Computed values

[optB86b-vdW] B2 RhAl: atomic volume = 13.3 Å³/atom
[RPBE] NaCrSi2O6 [C2/c, #15]: atomic volume = 11.2 Å³/atom; vs measured: volume 10.50 Å³/atom (297 K, diffraction)